crystal	space group	system	method	remark	result	lab value
GeCo	Pm-3m	spins ferromagnetic	PBEsol	-	maximum local spin moment 0.842 μB	-
KCrSe<sub>2</sub>	#160	keeping the KTiSe<sub>2</sub> lattice	PBE	-	maximum local spin moment 3.308 μB	-
NiClI	-	2D form, in-plane ε<sub>xx</sub> = ε<sub>yy</sub> = -0.5%	HSE03	-	maximum local spin moment 1.525 μB	-
Li<sub>2</sub>CoCl<sub>4</sub>	#65	under uniaxial strain of +1.5% in the [010] direction, other dimensions fixed	PBE	-	maximum local spin moment 2.446 μB	unstrained Li2CoCl4 (Cmmm): ordered moment 2.1 μB (for Co, 1.5 K, zero-field neutron powder diffraction)
Ni2ReSn	Fm-3m, no. 225	in the unit cell of Ni2MnSn	PBEsol	-	maximum local spin moment 0.591 μB	-
HfV<sub>3</sub>Mn<sub>12</sub>	#25	-	PBE	-	maximum local spin moment 2.230 μB	-
Ca<sub>2</sub>GeCrO<sub>5</sub>	#8	-	PBE+U	-	maximum local spin moment 3.730 μB	-
TiHf2NbO8	Cmm2	+3% shear strain between [001] and [100]	LDA	-	maximum local spin moment 0.374 μB; strain-induced change in total energy 3.241 meV atom⁻¹; shear stress σ<sub>s</sub> 3.016 GPa	-
LiLaCrO4	P4/nmm	-	PBE+U	-	maximum local spin moment 2.020 μB	-
rhombohedral bismuth ferrite	#161	-	PBE	-	maximum local spin moment 3.703 μB	ordered moment 3.75 μB (R3c, for Fe)
La<sub>3</sub>RuAl<sub>2</sub>O<sub>9</sub>	#65	-	HSE06	doubtful	maximum local spin moment 0.466 μB	-
cubic strontium nickel tungstate	#225	-	WC+U	-	maximum local spin moment 1.753 μB	Sr2NiWO6 (tetragonal B-site ordered double perovskite, I4/m): ordered moment 1.9 μB (for Ni, 1.5 K, neutron powder diffraction)
MnHfO3	R3c	-	PBEsol	not the ground state	maximum local spin moment 4.407 μB	-
MnAl<sub>2</sub>Te<sub>4</sub>	#121	+1.8% shear deformation between [001] and [100]	HSEsol	-	maximum local spin moment 4.431 μB	-
Ba2LaRuO6	R-3, no. 148	under 1.5 GPa pressure	r²SCAN	doubtful: differences from other cells or methods may come from unequal k-meshes, smearings or other settings	maximum local spin moment 1.682 μB	Ba2LaRuO6 (P-1) at ambient pressure: ordered moment 1.96 μB (powder, for Ru, neutron diffraction)
SrEu<sub>3</sub>O<sub>4</sub>	#221	keeping the BaEu<sub>3</sub>O<sub>4</sub> lattice	PBEsol+U	-	maximum local spin moment 6.734 μB	-
V3CrO8	Cmmm	+1% biaxial strain in the (001) plane	HSE06	-	maximum local spin moment 2.314 μB	-
Bi<sub>2</sub>FeAlO<sub>6</sub>	#25	-	revPBE	not the ground state	maximum local spin moment 3.447 μB	-
NaTiSSe	#25	under biaxial strain of +2% in the (001) plane	r²SCAN	-	maximum local spin moment 0.926 μB	-
Cd<sub>2</sub>MnO<sub>4</sub>	#69	P = 2.5 GPa	r²SCAN	-	maximum local spin moment 2.688 μB	-
Ni<sub>7</sub>Zn<sub>6</sub>Ge<sub>2</sub>	#227	-	PBE	-	maximum local spin moment 0.000 μB	-
HfVO<sub>4</sub>	#14	-	PBEsol	-	maximum local spin moment 0.972 μB	-
NiWO4	P2/c	spins ferromagnetic	PBEsol+U	-	maximum local spin moment 1.750 μB	NiWO4 (P2/c): ordered moment 2.25 μB (for Ni, by neutron diffraction, on a single crystal)
ErNbO4	I-4m2	+2% biaxial strain parallel to (001)	PBEsol+U	-	maximum local spin moment 2.954 μB	-